InB2N3 (P-6m2) was studied in r²SCAN+D3(BJ), where its theoretical band gap equals 0.00 eV.

Within PBE+D3(BJ), W3MoS4Se4 (P3m1) (uniaxial strain ∥ [1-100]: -1.2%) is found to have a theoretical band gap of 0.70 eV.

Within GGA-PBEsol, C40 tungsten disilicide is found to have a theoretical band gap of 0.00 eV. As measured, WSi2 (hexagonal, P6222) has a band gap of 0.4 eV (film, from temperature dependence of resistivity, resistivity versus temperature).

hexagonal Mg2Ni (under 20 GPa) was studied in r²SCAN, where its theoretical band gap equals 0.00 eV.

Cs2AuInBr6 (Fm-3m) was studied in HSEsol (remark: doubtful: the step to a band edge, which was taken from another method's bands, may not hold here), where its theoretical band gap equals 0.00 eV.

PbBiScTe4 (I-4m2) (in the PbBiGaTe4 lattice) was studied in r²SCAN, where its theoretical band gap equals 0.00 eV.

Within optB88-vdW, PbSnBi2 (R3m) is found to have a theoretical band gap of 0.00 eV.

Ni2CuSn (Ama2) (-2.4% biaxial strain in the (001) plane) was studied in GGA-PBEsol, where its theoretical band gap equals 0.00 eV.

Within SCAN, Ta2TiCN2 (Cm) is found to have a theoretical band gap of 0.00 eV.

InGaN2 (P63mc) (at 8 GPa) was studied in GGA-PBEsol, where its theoretical band gap equals 0.40 eV. In the lab, In0.5Ga0.5N (alloy, wurtzite, P63mc) shows a band gap of 1.75 eV (film, 295 K, optical absorption).

Within DFT-LDA, ordered Ge0.5Si0.5O2 (Cmmm) is found to have a theoretical band gap of 3.42 eV.

ordered CsCl0.5Br0.5 (R-3m) was studied in PBEsol+D3(BJ), where its theoretical band gap equals 4.65 eV.

InGa2P3 (P63mc) (in the InGa2As3 lattice) was studied in HSE, where its theoretical band gap equals 0.84 eV.

LiNbO3 (R3m) was studied in GW (G₀W₀@LDA), where its theoretical band gap equals 4.56 eV. As measured, LiNbO3 (R3c) has an optical gap of 3.78 eV (single crystal, indirect, non-reduced crystal, optical absorption).

gahnite (zinc aluminate) (biaxially strained by -2.4% in the (001) plane) was studied in HSE06@PBE, where its theoretical band gap equals 6.17 eV.

Sr2HfMnO6 (P4/mmm) was studied in TPSS (remark: not the ground state), where its theoretical band gap equals 0.00 eV.

K2LiOs2O6 (R-3) (uniaxial strain ∥ [0001]: -2.4%) was studied in GGA-PBE, where its theoretical band gap equals 0.00 eV.

SrSn2As2 (R-3m) was studied in r²SCAN, where its theoretical band gap equals 0.00 eV.

Within GGA-PBE, TaWMo2Si8 (I-4m2) (biaxially strained by +2% in the (001) plane) is found to have a theoretical band gap of 0.00 eV.

Within HSE06@PBE, cubic CsO4Cl (under uniaxial strain of +1% in the [110] direction, other dimensions fixed) is found to have a theoretical band gap of 7.18 eV.

Within LAK, RuNiPt2 (P4/mmm) is found to have a theoretical band gap of 0.00 eV.

Within HSE06@PBE, Al2PBr (R3m) (in the Ga2PBr lattice) is found to have a theoretical band gap of 1.22 eV.

Within r²SCAN, In2O3 (indium oxide) (C2/m) (biaxially strained by -1% in the (100) plane) is found to have a theoretical band gap of 1.54 eV. In the lab, unstrained In2O3 (Ia-3) shows a band gap of 2.8 eV (indirect).

Within GGA-PBE, MnCoNi4Al4 (P4mm) (+1% biaxial strain in the (001) plane) is found to have a theoretical band gap of 0.00 eV.

Si2N2O (Cmc21) was studied in HSE06@PBE, where its theoretical band gap equals 6.50 eV.

MoSSe (P3m1) (biaxially strained by +0.5% in the (0001) plane) was studied in GFN1-xTB (tight binding) (remark: doubtful: it relaxed to a cell whose proportions differ from the given one's by over 8%), where its theoretical band gap equals 0.09 eV. Experimentally, MoSSe (P3m1) has an optical gap of 1.78 eV (film, 1 layer, 0 K, photoluminescence of the neutral exciton).

Ru5NiGe3Si3 (Imm2) (uniaxial strain ∥ [010]: +1.6%) was studied in r²SCAN, where its theoretical band gap equals 0.00 eV.

Within HSE06@PBE, BaAg2GeS4 (I-42m) (+3% biaxial strain in (001), no Poisson relaxation) is found to have a theoretical band gap of 1.40 eV. As measured, BaAg2GeS4 (I-42m) has an optical gap of 2.02 eV (at room temperature, by diffuse reflectance, on a polycrystalline sample).

Within HSE06@PBE, ordered Cd0.25Zn0.75S (P3m1) (strained +2.25% in shear between [0001] and [11-20]) is found to have a theoretical band gap of 2.50 eV. As measured, Cd0.25Zn0.75S (alloy, P63mc) has a band gap of 3.2 eV (film, optical absorption).

Within HSE06@PBE, W3MoS2Se6 (P3m1) (uniaxial strain ∥ [1-100]: -2%) is found to have a theoretical band gap of 1.09 eV.

Within PBE+D3(BJ), ordered GaTe0.5Se0.5 (P-3m1) (biaxially strained by +2.4% in the (0001) plane) is found to have a theoretical band gap of 0.00 eV. Measurements on GaTe0.5Se0.5 (alloy, monoclinic, C2/m) find a band gap of 1.8 eV (nanostructure, photoluminescence).

Ba3RuMn2O9 (R3m) was studied in GGA-PBEsol, where its theoretical band gap equals 0.00 eV.